Calculated properties

| Formula | Symmetry | System | Functional | Remark | Magnetic moment per atom [Bohr magnetons per atom] | observed |
|---|---|---|---|---|---|---|
| VPb2 | #70 | on the lattice of TaPb2 | r2SCAN | - | 0.72 | - |
| Ti5Cu6Al | #71 | +0.8% biaxial strain in the (010) plane | HSE06 | - | 0.42 | - |
| PdMn2B | #63 | - | PBEsol | not the ground state | 0.56 | - |
| HfV2N | #65 | on the lattice of HfTi2N | BLYP | - | 0.11 | - |
| Rh3Pt2Ni | #156 | - | optB86b-vdW | not the ground state | 0.32 | - |
| TaRhNiZn | I-4m2 | on the lattice of TaRhPtZn | OFR2 | - | 0.00 | - |
| SrBiFeNbO6 | #146 | -2.25% biaxial strain in the (0001) plane, other dimensions held | HSE06 | - | 0.40 | - |
| Fe5Mn6Ge | #71 | - | PBEsol | doubtful | 0.35 | - |
| RhCo4Ga5 | P4/mmm | +1% uniaxial strain along [001], other dimensions held | BEEF-vdW | - | 0.08 | - |
| infinite-layer CaFeO2 | #123 | - | optB88-vdW | - | 0.77 | - |
| VSnS3Se | #6 | on the lattice of TaSnS3Se | rev-vdW-DF2 | - | 0.08 | - |
| Ni5Ag3 | Cmmm | - | HSE06 | - | 0.63 | - |
| Y2Fe2O5 | P42/m | - | PBEsol+SOC | - | 0.44 | - |
| VTi2Si2C5 | #156 | - | HSE06 | - | 0.09 | - |
| Fe3Pd3Mn2 | #47 | - | PBEsol | not the ground state | 2.06 | - |
| Co2Al3 | #139 | at 1.5 GPa | r2SCAN | - | 0.23 | - |
| super-tetragonal BiFeO3 | - | +2.4% uniaxial strain along [110], other dimensions held | rev-vdW-DF2 | - | 0.00 | BiFeO3 (perovskite): saturation moment per atom 0.01 μB (in a saturating field, 5 K, weak ferromagnetism of canted antiferromagnet, epitaxial film, SQUID magnetometry) |
| Co8Pt | #139 | +1% uniaxial strain along [110], other dimensions held | PBEsol | - | 1.50 | - |
| HoBi2O4Cl | #123 | - | LDA+U | - | 0.50 | - |
| CoCu | P-3m1 | - | LDA | - | 0.74 | - |
| Fe3CoPd4 | C2/m | - | mBEEF | - | 1.60 | - |
| MnPtNi2 | #123 | - | PBEsol | - | 1.13 | - |
| Mn5Pt2PdNi2 | #123 | - | MS-B86bl | - | 2.24 | - |
| CrRuIrGa | R3m | -1% uniaxial strain along [1-100] | r2SCAN | - | 0.00 | - |
| Co5Ru4Ni | P3m1 | - | PBEsol | doubtful | 0.64 | - |
| MnNi10 | #12 | +3.6% uniaxial strain along [010], other dimensions held | PBEsol | - | 0.85 | - |
| Mn2HfWO8 | #65 | - | r2SCAN | - | 0.67 | - |
| Fe2Rh3Ge | #164 | - | LDA | - | 1.21 | - |
| NpRh2Ge2 | #139 | +1.5% biaxial strain in the (110) plane, other dimensions held | PBEsol | - | 0.85 | - |
| Co2Pt7 | #162 | - | OFR2 | - | 0.64 | - |
| B20 MnSi | - | - | AM05 | - | 0.45 | saturation moment per atom 0.2 μB (cubic B20, single crystal, SQUID magnetometry) |
| MnPt2Al | #65 | +3% biaxial strain in the (010) plane | r2SCAN | not the ground state | 1.15 | - |